Calculated properties

| Formula | Symmetry | System | experiment | Functional | Remark | Result |
|---|---|---|---|---|---|---|
| ordered In0.25Al0.75Te | P63mc | - | - | DFT-LDA | - | calculated direct band gap 1.070 eV |
| B2 CoGa | Pm-3m | +4.5% shear strain between [001] and [110] | - | r²SCAN | - | lowest q = 0 optical phonon frequency ν_opt (minus sign if imaginary) 217.6 1/cm |
| TiV2Mo intermetallic | F-43m | - | - | r²SCAN | - | length of lattice vector a 6.153 Å; crystal density 7.007 g/cm3; nearest-neighbor distance averaged over all atoms 2.664 Å |
| Pb3HgSeTe3 | Amm2 | - | - | HISS | - | volume per atom 33 Å³/atom |
| SrMgIn2 intermetallic | Fm-3m | - | - | DFT-LDA | - | Hill-averaged shear modulus G_H 14.98 GPa; Young's modulus (Voigt–Reuss–Hill average) 40.10 GPa; c11 59.98 GPa; c12 32.02 GPa; c44 15.69 GPa; polycrystalline Poisson's ratio ν (Hill average) 0.338 |
| cobalt silicide (Co3Si) | Pm-3m | (111) biaxial strain, ε = +0.75% | - | r²SCAN | - | magnetization M 1.1 μ_B/atom |
| potassium zinc antimonide (K4ZnSb2) | R-3m | - | - | GGA-PBEsol | - | c33 34.45 GPa; c44 2.66 GPa; polycrystalline Poisson's ratio ν (Hill average) 0.312; longitudinal wave velocity of the polycrystalline aggregate 2.833 km/s; isotropic aggregate V_S 1.482 km/s; Debye characteristic temperature from elastic data 142.3 K |
| PdAl2 intermetallic | P-62m | - | - | GGA-PBEsol | - | E_form -0.6 eV/atom |
| Tl2YLuTe3S | Pm | lattice parameters set to LaYTl2Te3S values | - | HSE | - | calculated direct band gap 1.895 eV |
| ordered Cs0.5K2.5Bi | P3m1 | - | - | r²SCAN+SOC | doubtful: it includes the strain energy of another functional's geometry | E_form -0.5 eV/atom |
| Ca4Ni intermetallic | Pm-3m | - | - | r²SCAN | - | electron-phonon resistivity at 300 K 12 μΩ-cm |
| MgCd3S3Se | P3m1 | -2.4% biaxial strain in the (0001) plane | - | r²SCAN+D4 | - | calculated direct band gap 1.414 eV |
| aluminum nitride (AlN) | F-43m | - | AlN (P63mc): volume = 10.43 Å³/atom (diffraction) | DFT-LDA | - | volume per atom 10 Å³/atom |
| InGeI2Br | Cm | - | - | r²SCAN | - | length of lattice vector a 14.70 Å; cell parameter along the b axis 4.336 Å; length of lattice vector c 11.93 Å; crystal density 4.696 g/cm3; nearest-neighbor distance averaged over all atoms 2.888 Å; cell angle beta (conventional cell) 104.3 ° |
| HgZn2CdSeTe3 | Cm | - | - | HSE | - | volume per atom 30 Å³/atom |
| IF | Cmcm | - | - | HSE06+D3(BJ) | - | calculated band gap 1.7 eV |
| scandium indium aluminum nitride (Sc3InAl2N6) | P-3m1 | - | - | GGA-PBEsol | - | hole effective mass m_h* harmonically averaged over directions 0.627 m₀; Hill-averaged shear modulus G_H 132.9 GPa; Young's modulus (Voigt–Reuss–Hill average) 331.7 GPa; c11 424.8 GPa; c12 134.4 GPa |
| K2AlF6 | P-3m1 | - | - | r²SCAN | - | DOS within ~0.2 eV of E_F 1.419 states/eV per atom; Hill-averaged shear modulus G_H 15.85 GPa; Young's modulus (Voigt–Reuss–Hill average) 41.59 GPa; c11 64.07 GPa; c12 28.42 GPa; c13 25.42 GPa |
| beta-TaNO | P21/c | (001) biaxial strain, ε = +2% | - | DFT-LDA | - | strain energy 13.82 meV per atom; mean in-plane stress σ_∥ (positive = tensile) 10.70 GPa |
| NbRu4Mo intermetallic | P-6m2 | - | - | r²SCAN | - | orientationally averaged unscreened plasma frequency 4.429 eV; intraband plasma energy for polarisation parallel to the basal plane 3.797 eV; Drude plasma frequency for light polarized along c 5.479 eV; directionally averaged resistivity–mean free path product 14.62 10⁻¹⁶ Ω m²; ab-plane ρ × λ 18.23 10⁻¹⁶ Ω m²; ρ_0 × λ (∥ c) 10.48 10⁻¹⁶ Ω m² |
| VSrP2O8 | C2/m | - | - | r²SCAN+D3(BJ)-ATM | - | largest local spin magnetic moment μ_spin 0.859 μ_B |
| Li2MgSiTe4 | I-42m | - | - | optB88-vdW | - | bulk modulus K 26 GPa |
| Zn4As2IBr | I-4 | - | - | DD-r²SCANH | - | calculated direct band gap 2.577 eV |
| Co2Fe intermetallic | C2/c | +2.4% [010] uniaxial strain, lateral dimensions fixed | - | r²SCAN | - | DOS within ~0.2 eV of E_F 0.866 states/eV per atom; spin polarization ratio near the Fermi energy -72.01 %; largest local spin magnetic moment μ_spin 2.845 μ_B |
| nickel tin nitride (Ni3SnN) | Pm-3m | (111) biaxial strain, ε = -3% | - | r²SCAN | - | lowest q = 0 optical phonon frequency ν_opt (minus sign if imaginary) -78.57 1/cm |
| cesium indium bromide (CsInBr2) | R-3m | - | - | LAK | - | volume per atom 44 Å³/atom |
| ordered Ge0.5Si0.5C | R3m | [1-100]–[0001] shear strain: +3.6% | - | HSE | - | calculated direct band gap 2.481 eV |
| calcium titanium sulfide (Ca6TiS8) | Fm-3m | - | - | HSE | without LO-TO splitting | maximum zone-center phonon frequency (no LO-TO splitting) 296 1/cm |
| manganese iron gold carbide (MnFeAuC) | P2/m | - | - | PBEsol+SOC | - | calculated band gap 0.0 eV |
| AlIn4P4As | I-4m2 | - | - | PET-OMAD-S (machine-learned potential) | without LO-TO splitting | maximum zone-center phonon frequency (no LO-TO splitting) 401 1/cm |
| YZn2Ge | P4/mmm | - | - | r²SCAN | - | DOS within ~0.2 eV of E_F 0.264 states/eV per atom; ⟨v_F⟩ 9.694 10⁵ m/s |
| Zr3CuAu5Al3 | Imm2 | - | - | r²SCAN+rVV10 | - | E_form -0.5 eV/atom |